1. CuK2P2Rb3 (R-3m): HSE06 bulk modulus 20 GPa
2. AlPt3 (Pm-3m): PBEsol bulk modulus 254 GPa
3. KRb3Al4As4O2 (P1): SevenNet-0+D3(BJ) (machine-learned potential) bulk modulus 24 GPa
4. Al2Au8Mg (C2/m): PBEsol bulk modulus 144 GPa
5. Co5IrTi2V4 (Imm2): PET-OMat-S (machine-learned potential) bulk modulus 181 GPa
6. ordered LiMg0.5Cd1.5ScTe4 (C2): PET-OMat-S (machine-learned potential) bulk modulus 28 GPa
7. Nb2O7Sr2 (C2/m): SevenNet-0 (machine-learned potential) bulk modulus 72 GPa
8. Zr12AlGaO2 (R-3): SevenNet-0 (machine-learned potential) bulk modulus 110 GPa
9. Ag2GeIn2O6 (C2/m): PBEsol bulk modulus 93 GPa
10. CdLiRbTe2 (I-4m2): PBEsol bulk modulus 21 GPa
11. CoGe2Mo2Ni (Pmc21): PET-OMat-S (machine-learned potential) bulk modulus 208 GPa
12. ordered Hg0.2Zn0.8S0.4Te0.6 (R3m): Stillinger-Weber (force field) bulk modulus 80 GPa
13. Al3Co4Ni (Cmmm): SevenNet-0 (machine-learned potential) bulk modulus 157 GPa
14. Sr3Rh4Zn2 (C2/m): PBEsol bulk modulus 78 GPa
15. AgAu3GeSb3 (Pm-3m): PET-OMat-S (machine-learned potential) bulk modulus 76 GPa
16. CGa2Mo2 (P63/mmc): HISS bulk modulus 188 GPa; vs experiment: bulk modulus 139 GPa (synchrotron X-ray diffraction in a diamond anvil cell)
17. NaZn2GaO4 (I-42m): MACE-MPA-0+D3(BJ) (machine-learned potential) bulk modulus 106 GPa
18. δ-NTi: PBEsol bulk modulus 300 GPa; vs experiment: bulk modulus 318 GPa (rock-salt)
19. Mo5Ag (P2/m): MACE-MPA-0 (machine-learned potential) bulk modulus 229 GPa
20. Co6V7 (R-3m): MEAM (force field) bulk modulus 168 GPa
21. AgAlGa2La (I-4m2): SevenNet-0 (machine-learned potential) bulk modulus 72 GPa
22. Mn2NiPt6 (Fmmm): PBEsol (remark: not the ground state) bulk modulus 240 GPa
23. La2Ir2Al2Ga (C2/m): r2SCAN bulk modulus 104 GPa
24. BiLuO4 (C2/c): PBEsol bulk modulus 144 GPa
25. Zr3Ti2TaN6 (C2/m): PBEsol bulk modulus 289 GPa
26. Br6Cs2HgPt (I4/mmm): PBEsol bulk modulus 17 GPa
27. CoPTe (Pbca): PBEsol bulk modulus 136 GPa
28. Al2PtSiSr (I4mm): PBEsol bulk modulus 93 GPa
29. Br2Cl4NbRb2 (I4/mmm): r2SCAN bulk modulus 15 GPa
30. CN2Nb3 (P-62m): PET-OMAD-S (machine-learned potential) bulk modulus 288 GPa
31. As2SbTe6Tl3 (C2/m): PBEsol (remark: doubtful: it relaxed to a cell whose proportions differ from the given one's by over 8%) bulk modulus 39 GPa
32. O8ScSi2Ta (I-4m2): SevenNet-0+D3(BJ) (machine-learned potential) bulk modulus 221 GPa